{"compound": "A-type yttrium oxide", "space_group": "P-3m1", "method": "DFT (r2SCAN)", "calculated band gap E_g [eV]": 4.69, "observed": "Y2O3 (Ia-3): band gap = 5.6 eV (approximate value)"}
{"compound": "BaLuPt2", "space_group": "Pmmn", "method": "DFT (r2SCAN)", "calculated band gap E_g [eV]": 0.00}
{"compound": "scheelite-type bismuth arsenate", "method": "r2SCAN+rVV10", "volume per atom [Å³/atom]": 12.5, "observed": "volume = 12.58 Å³/atom (diffraction)"}
{"compound": "InSe: monolayer InSe with 2 O added and 1 Se removed, structure a2ad58", "method": "PBEsol", "energy relative to the initial configuration [eV]": -1.22}
{"compound": "WS2 with 10^20.6 niobium dopant atoms per cubic centimetre, synthesized at 1100 °C with the anion share set to 0.85", "method": "HSE06 defect energies in mass action", "common logarithm of the number of holes per cubic centimeter": 20.60, "solid solubility as log10(atoms/cm³)": 20.69, "supersaturation (μ − μ_sat) [eV]": -0.0633}
{"compound": "LaSeI", "space_group": "R-3m", "system": "(0001)-oriented surface", "method": "r2SCAN+rVV10", "semilocal ionization energy [eV]": 6.17, "E_vac − E_CBM (semilocal DFT) [eV]": 3.49}
{"compound": "Sc4O4SeS", "space_group": "P2/m", "method": "DD-r2SCANH with spin-orbit coupling", "calculated band gap E_g [eV]": 2.87}
{"compound": "Ga3LiO5", "space_group": "Cm", "method": "DFT (r2SCAN)", "volumetric mass density [g/cc]": 5.51, "cohesive energy [eV/atom]": 4.73}